Computed values

We ran LDA (VWN) on hexagonal WMoSe2Te2 (space group P-6m2) (biaxially strained by +1% in the (0001) plane, cell otherwise fixed) and found that its computed band gap is 0.3 eV. We ran HSE06@PBE on M'-YTaO4 and found that its computed band gap is 5.9 eV. Experimentally, it has an optical gap of 5.1 eV (at an unstated temperature, from absorption and luminescence, on a powder). We ran r2SCAN on tetragonal TeSe3 (space group P4/mmm) (+0.8% [001] uniaxial strain) and found that its computed band gap is 0.0 eV. When a two-dimensional structure of ZrS2 is calculated with WC, the computed band gap is 1.0 eV. We ran HSE06@PBE on tetragonal SrAl2ZrO6 (space group P4/mmm) (pressure: 9 GPa) and found that its computed band gap is 3.7 eV. When a sheet of CaZnBr4 is calculated with LDA (VWN), the computed band gap is 3.3 eV. We ran HSE06 on a two-dimensional structure of GeSSe and found that its computed band gap is 0.7 eV. When FeCoPdCu (space group Pmmm) (-1.5% biaxial strain in the (001) plane) is calculated with LAK, the computed band gap is 0.0 eV. When monoclinic Be5CoO6 (space group Cm) is calculated with AM05 (remark: not the ground state), the computed band gap is 0.0 eV. We ran HSE06 on a two-dimensional structure of SnSc2Se4 and found that its computed band gap is 0.8 eV. We ran PBE on tetragonal BaMg4Si3 (space group P4/mmm) and found that its computed band gap is 0.0 eV. We ran HSE06@PBE on tetragonal CdTeMoO6 (space group P-42_1m) ((001) biaxial strain, ε = -1.2%) (remark: doubtful: the k-points may have missed a band edge, or a crossing of bands) and found that its computed band gap is 4.6 eV. As measured, unstrained CdTeMoO6 (tetragonal, P-421m) has a band gap of 3.59 eV. When CaCoO3 (space group Pm-3m) is calculated with PBE+U, the computed band gap is 0.0 eV. When trigonal ordered Si0.25Ge0.75 (space group P3m1) ((0001) biaxial strain, ε = +1.5%) is calculated with r2SCAN, the computed band gap is 0.3 eV. When In2Te5 (space group I4/m) (+0.75% uniaxial strain along [001]) is calculated with PBE+D3(BJ)+SOC (remark: doubtful: the k-points may have missed a band edge, or a crossing of bands), the computed band gap is 0.8 eV. We ran PBEsol on Li3Ni3AgO8 (space group R-3m) (+2% biaxial strain in the (0001) plane) and found that its computed band gap is 0.0 eV. We ran HSE06@PBE on monoclinic HfS3 (space group P2_1/m) (-1% [001] uniaxial strain) and found that its computed band gap is 2.0 eV. Experiment gives unstrained HfS3 (ZrSe3 type, P21/m) an optical gap of 2.8 eV (optical absorption). When tetragonal InGaAl2N4 (space group I-4) (pressure: 10 GPa) is calculated with HSE06@PBE, the computed band gap is 3.7 eV. We ran HSE06@PBE on monoclinic InGaAl2Sb4 (space group Cm) and found that its computed band gap is 0.9 eV. We ran PBEsol on monoclinic HfZrTi2Si4 (space group Pm) ((001) biaxial strain, ε = -0.5%) and found that its computed band gap is 0.0 eV. When orthorhombic In2GaAlAs4 (space group Pmm2) is calculated with PBEsol, the computed band gap is 0.2 eV. We ran rSCAN on monoclinic HfW2TiO8 (space group Pm) and found that its computed band gap is 0.0 eV. We ran HSE06@PBE on rhombohedral RbAsF6 (space group R-3) (pressure: 6 GPa) and found that its computed band gap is 7.5 eV. We ran PBE0 on rock-salt LiCl (space group Fm-3m) (pressure: 4.5 GPa) and found that its computed band gap is 9.2 eV. In experiments on LiCl (NaCl structure, Fm-3m) at ambient pressure, the band gap is 9.4 eV. When zinc-blende GaN (space group F-43m) is calculated with GW (G0W0@PBE), the computed band gap is 2.6 eV. When it is measured, the band gap is 3.3 eV (zincblende, 0 K, direct). We ran HSE06@PBE on gamma-TeO2 (+1.6% [100] uniaxial strain) and found that its computed band gap is 4.1 eV. As measured, unstrained TeO2 (P41212) has a band gap of 3.58 eV (powder, 295 K, diffuse reflectance). We ran r2SCAN on trigonal PtNiAl3 (space group P3m1) (+1.6% [1-100] uniaxial strain) and found that its computed band gap is 0.0 eV. When trigonal ordered Ge0.625Si0.375 (space group P3m1) (pressure: 4 GPa) is calculated with r2SCAN, the computed band gap is 0.4 eV. When trigonal SnPb2SeTe2 (space group P-3m1) (-1.2% [11-20] uniaxial strain) is calculated with PBE0, the computed band gap is 0.9 eV. We ran LDA on tetragonal Al4Bi2AsSb (space group P-42m) and found that its computed band gap is 0.4 eV. When orthorhombic PtNiAgCu5 (space group Pmm2) is calculated with r2SCAN, the computed band gap is 0.0 eV. When Ruddlesden-Popper Sr2HfO4 (space group I4/mmm) (-0.8% biaxial strain in the (100) plane) is calculated with LDA, the computed band gap is 3.5 eV.